First-principles data

NiO (I4/mmm) / HSE / largest single-site spin moment (m_max): 1.742 μ_B [experiment: NiO (rock salt, Fm-3m): ordered moment 2 μB (for Ni)]
ordered In0.4Ga0.6P0.2Sb0.8 (Cm) / GGA-PBEsol / calculated electronic gap between occupied and empty levels: 0.000 eV
Mg2PdAu6 (C2/m), (010) surface, 7.9 Å film / vdW-DF3-opt1 (remark: doubtful: it includes the strain energy of another functional's geometry) / specific surface energy: 1.37 J m-2
Pd2SnSe3 (0001) (P-3m1), 15.0 Å film / PET-OMat-S (machine-learned potential) / specific surface energy: 0.24 J m-2
Y5GeTe4 (I4/m) / PET-OMAD-S (machine-learned potential) / average volume per atom: 27.2 Å3/atom
NaLiCuAs (Ama2) / HSEsol / average volume per atom: 18.3 Å3/atom
hcp Ag (P63/mmc), Al substituting for Ag, 1 in 36 / HSE (remark: doubtful) / substitution energy: -0.51 eV
Ba2MgMoO6 (Fm-3m), Sb substituting for Mg, 1 in 4 / mBJ / calculated maximum gap around the Fermi energy: 2.205 eV / calculated electronic gap between occupied and empty levels: 0.000 eV [experiment: undoped Ba2MgMoO6 (Fm-3m): band gap 2.7 eV (powder, diffuse reflectance)]
Y2RhSn (010) (P21/m), 5.8 Å film / r²SCAN / work function Φ: 3.32 eV
NbRu3 (100) (I4/mmm), 7.7 Å film / optB88-vdW / work function Φ: 4.60 eV
K2BaSnI6 (R3), Rb substituting for K (site 1 of 2), 1 in 6 / MACE-MPA-0 (machine-learned potential) / substitution energy: -0.04 eV
RhCo2 (100) (P4/nmm), 10.3 Å film / HSE / calculated E_gap: 0.00 eV
SrZnO2 (R-3m) / r²SCAN / direction-averaged hole mass mh (harmonic mean): 1.381 m₀
Ga5AlSb6 (Pmm2), Zn substituting for Ga (site 2 of 3), 1 in 10 / mBEEF (remark: doubtful: it includes the strain energy of another functional's geometry) / substitution energy: 0.52 eV
Ta4FePt (P4/mcc) / GGA-PBEsol (remark: without LO-TO splitting) / highest phonon wavenumber at q = 0 (without LO–TO splitting): 337 cm-1
BaTiPt (P4/nmm), (100) surface, 11.3 Å film / MS-PBEl / work function Φ: 2.61 eV
Ti5GeSb2 (C2/c), point defect In_Ge, 1 in 4 / LDA (remark: doubtful: it includes the strain energy of another functional's geometry) / substitution energy: 1.66 eV
Nb3VAu2 (Amm2) / r²SCAN / density of electronic states g(E) within roughly 0.4 eV on either side of the Fermi level: 0.688 states/eV per atom / Voigt–Reuss–Hill shear modulus: 53.18 GPa / VRH Young's modulus: 145.5 GPa / Nb2Au–V2Au mixing energy (Fmmm endmembers as reference): 20.19 meV atom⁻¹ / Poisson's ratio (Voigt–Reuss–Hill average): 0.368 / aggregate compressional wave velocity VP: 4.636 km/s
FeTi2O5 (Cmcm), (001) surface, 10.0 Å film / r²SCAN+rVV10 / magnetic moment: 0.50 μ_B/atom
Ti10Ge3Si3 (Amm2), neutral Ti vacancy (next to 2 Ge, 3 Si and 10 Ti), 32-atom cell / vdW-DF-cx / density of electronic states g(E) within roughly 0.4 eV on either side of the Fermi level: 0.727 states/eV per atom
Zr4PN2 (Cmcm), neutral P vacancy, 28-atom cell / GGA-PBEsol / density of electronic states g(E) within roughly 0.4 eV on either side of the Fermi level: 0.487 states/eV per atom
Ca5Ag4Zn (110) (P4/mmm), 7.8 Å film / HSE / work function Φ: 2.95 eV
Zr4GaSi (I422) / PET-MAD-S 1.6 (machine-learned potential) / bulk modulus B0: 96 GPa
Ge3STe2 (P1), neutral point defect V_Te (site 1 of 4), 48-atom cell, from the pure elements / HSE (remark: doubtful: it includes the strain energy of another functional's geometry) / energy of formation: 0.95 eV